Simulation summary

We ran DFT-PBEsol on ordered In0.5Al0.5Sb (space group P2/m, monoclinic) and found that its volume is 26 Å³ per atom.
We ran DFT-HSE06 on Ru3Zn (space group P-6m2, hexagonal) and found that its volume is 13 Å³ per atom.
We ran GFN1-xTB (tight binding) on ordered In0.25Ga0.75P (space group Pm, monoclinic) and found that its volume is 23 Å³ per atom.
We ran r²SCAN-L on CHf2N2Ta (space group I4/mmm, tetragonal) and found that its volume is 11 Å³ per atom.
When Ca6Si2SO (space group C2/m) is calculated with DFT-PBEsol, the volume is 24 Å³ per atom.
When ordered Mg0.5Zn0.5TlF3 (space group Fm-3m, cubic) is calculated with vdW-DF3-opt1, the volume is 14 Å³ per atom.
When Mg3Sr (space group Fm-3m) is calculated with PET-OMAD-S (machine-learned potential), the volume is 27 Å³ per atom.
When Se6SnTaZr (space group P3m1, trigonal) is calculated with r²SCAN+D3(BJ), the volume is 25 Å³ per atom.
We ran MACE-MPA-0 (machine-learned potential) on InO4Os (space group P2_1/c, monoclinic) and found that its volume is 12 Å³ per atom.
When MgZrN2 (space group R-3m) (at 15 GPa) is calculated with DFT-PBEsol, the volume is 11 Å³ per atom.
When C2N4Si (space group Pn-3m, cubic) (P = 4 GPa) is calculated with DFT-PBEsol, the volume is 20 Å³ per atom.
We ran optB88-vdW on LuTaS4 (space group C2/c) (+1% uniaxial strain along [001]) and found that its volume is 21 Å³ per atom.
When ordered Sn0.5Ge0.5Se0.5Te0.5 (space group R3m, rhombohedral) (+1.5% isotropic strain within the (0001) plane) is calculated with BEEF-vdW, the volume is 30 Å³ per atom.
We ran DFT-HSE06 on AlRu3W2 (space group P4/mmm, tetragonal) and found that its volume is 14 Å³ per atom.
When CuMg6Zn (space group I4/mmm, tetragonal) is calculated with DFT-PBEsol, the volume is 19 Å³ per atom.
We ran MACE-MPA-0 (machine-learned potential) on ordered PdIn0.5Al0.5 (space group P4/mmm, tetragonal) and found that its volume is 16 Å³ per atom.
When Lu2Se3 (space group R-3c, rhombohedral) is calculated with DFT-HSE06, the volume is 27 Å³ per atom.
When AuLa2 (space group Fm-3m, cubic) is calculated with DFT (LDA), the volume is 31 Å³ per atom.
When BaAg2Sn2 (space group I4/mmm) is calculated with DFT-HSE06, the volume is 27 Å³ per atom. When it is measured, the volume is 26.26 Å³/atom (diffraction).
We ran r²SCAN+D3(BJ)-ATM on GeO5Sr3 (space group P-43m, cubic) and found that its volume is 16 Å³ per atom.
When ordered CoS0.5Te0.5 (space group P-4m2, tetragonal) is calculated with r²SCAN-L, the volume is 18 Å³ per atom.
We ran DFT-r2SCAN on Ni4LiSb (space group C2/m) and found that its volume is 12 Å³ per atom.
When CaH2Pt (space group R-3m, rhombohedral) is calculated with DFT-PBEsol, the volume is 14 Å³ per atom.
When Mn3Nb2Si (space group R-3m, rhombohedral) is calculated with DFT-r2SCAN, the volume is 14 Å³ per atom.
When ordered Zr0.5Ti0.5W2Mo3 (space group C2/m, monoclinic) is calculated with PET-OMat-S (machine-learned potential), the volume is 16 Å³ per atom.
When Mo7V (space group P4/mmm, tetragonal) is calculated with HISS+SOC, the volume is 15 Å³ per atom.
We ran DFT-HSE06 on Cd3Pb2S3Te2 (space group R3m, rhombohedral) and found that its volume is 33 Å³ per atom.
When ordered Zn0.75Cd0.25Te (space group Amm2, orthorhombic) is calculated with SOGGA11, the volume is 34 Å³ per atom.
We ran r²SCAN+SOC on Co2HfSi2 (space group I4/mmm) (+3% biaxial strain in the (100) plane) and found that its volume is 14 Å³ per atom.
When IrRh2 (space group Immm) is calculated with DFT (LDA), the volume is 13 Å³ per atom.
When B3InN4 (space group Cm, monoclinic) is calculated with DFT-HSE06, the volume is 9 Å³ per atom.
We ran GFN1-xTB (tight binding) on wurtzite AlAs (space group P6_3mc, hexagonal) and found that its volume is 22 Å³ per atom. Measurements on AlAs (F-43m) find a volume of 22.67 Å³/atom (diffraction).